Simulation summary

GaAlO3 in Cm by HSE06@PBE -> calculated bandgap energy 4.76 eV [observed: GaAlO3 (alloy, R-3c): band gap = 6.45 eV (film, XPS energy-loss onset)]
Zn3Cd2SeTe4 in R3m, under 1.5 GPa by LDA+U -> calculated bandgap energy 0.48 eV
alpha-cesium chloride by LDA (VWN) -> calculated bandgap energy 4.62 eV [observed: band gap = 8.2 eV]
SnZrBa2O6 in P4/mmm, +3.6% (110) biaxial strain by GW (G₀W₀@PBE) -> calculated bandgap energy 4.46 eV [observed: unstrained BaZr0.5Sn0.5O3 (alloy, Pm-3m): band gap = 4.2 eV (UV-vis diffuse reflectance at room temperature)]
InB7N8 in Cmm2, at 4 GPa by HSE06@PBE -> calculated bandgap energy 3.83 eV
anatase TiO2 in I41/amd, +1.2% uniaxial strain along [001] by DFT-LDA -> calculated bandgap energy 2.10 eV [observed: unstrained TiO2 (anatase, I41/amd): band gap = 3.21 eV]
rutile-type vanadium(II) fluoride by r2SCAN0 -> calculated bandgap energy 4.28 eV
NbScY2O7 in Cm, -1.2% (010) biaxial strain by GGA-PBE -> calculated bandgap energy 4.19 eV
TiNb3Ta2C6 in Pm by GGA-PBEsol -> calculated bandgap energy 0.00 eV
AlScN2 in P4/mmm, +1% (001) biaxial strain by r2SCAN0 -> calculated bandgap energy 2.93 eV
K3Cl2Br in P-3m1, +2% (0001) biaxial strain by PBE+D3(BJ) -> calculated bandgap energy 4.64 eV
SnSSe in P-3m1, +0.5% biaxial strain in the (0001) plane by GW (G₀W₀@PBE) -> calculated bandgap energy 1.26 eV [observed: SnSSe (alloy, P-3m1): band gap = 1.59 eV (nanostructure, diffuse reflectance)]
SnIn2Pd9 in P-3m1, using the Ag9In2Sn cell parameters by GGA-PBEsol -> calculated bandgap energy 0.00 eV
Ti3ZrO8 in Cmmm by HSE03 -> calculated bandgap energy 3.33 eV
Hf2TiS3Se3, sheet, on the lattice of Hf2ZrS3Se3 by HSE -> calculated bandgap energy 1.25 eV
Na6AsPSe8 in P-4, -0.75% biaxial strain in the (001) plane by HSE06@PBE -> calculated bandgap energy 1.49 eV